- rhombohedral MoTa₄ in R-3m: r2SCAN computed band gap 0.00 eV
- tetragonal Ti₂LaBaN₅ in P4/mmm: PBEsol R(589 nm) 28.70 %, refractive index at a wavelength of 589 nm 2.941, absorption index k at 589 nm 0.984, refractive index at a wavelength of 193 nm 2.006, absorption index k at 193 nm 1.215
- Ni3In in P63/mmc, at 16 GPa: HSE12s computed band gap 0.00 eV; vs lab value: Ni3In (P63/mmc) at ambient pressure: band gap 0 eV (a metal, no gap)
- rhombohedral Al₂LiIO₆ in R3: PET-OMat-S (machine-learned potential) wavenumber of the lowest-lying optical phonon at the Brillouin zone centre (negative if imaginary) 165.1 cm-1
- hexagonal Mn₃Ge in P6₃/mmc: r2SCAN total magnetic moment per atom 2.47 Bohr magnetons per atom; vs lab value: Mn3Ge (D0_22, I4/mmm): saturation moment per atom 0.23 μB (298 K, composition Mn3.4Ge)
- monoclinic CrScMg₂O₆ in C2/m: r2SCAN volume 10.3 Å³/atom
- orthorhombic Y₄SiGeS₂ in Cmmm: PET-OMat-S (machine-learned potential) (remark: without LO-TO splitting) maximum zone-center phonon frequency (no LO-TO splitting) 294 cm-1
- FeCoNi2 in I4/mmm: EAM (force field) volume 11.1 Å³/atom
- orthorhombic Hg₂KF₅ in Immm: PET-MAD-S 1.6 (machine-learned potential) (remark: without LO-TO splitting) maximum zone-center phonon frequency (no LO-TO splitting) 433 cm-1
- triclinic C₁₀H₁₂As₂O₄ in P-1: HSE06+D3 (remark: doubtful) harmonic mean of the directional hole effective masses 5.128 mₑ
- 8H-silicon carbide in P6₃mc: r2SCAN photon energy at which the absorption coefficient reaches 10 μm⁻¹ 5.067 eV, R(589 nm) 20.38 %, refractive index at a wavelength of 589 nm 2.646, absorption index k at 589 nm 0.000, refractive index at a wavelength of 193 nm 3.974, absorption index k at 193 nm 1.087; vs lab value: SiC (moissanite, P63mc): refractive index 2.69 (single crystal)
- tetragonal ordered Ga₀.₈Al₀.₂P in I-4m2, at 1.5 GPa: TASK median optical transition energy 5.729 eV
- monoclinic Hf₂Se₃ in C2/m: HSE06 formation energy -1.40 eV atom⁻¹
- K2Cu2TiSe4 in C222: r2SCAN median optical transition energy 4.931 eV
- monoclinic PtV₂Nb₂ in Cm: PET-MAD-S 1.6 (machine-learned potential) volume 15.6 Å³/atom
- tetragonal In₃Ru₂Mn in P4/mmm: LDA K_0 161 GPa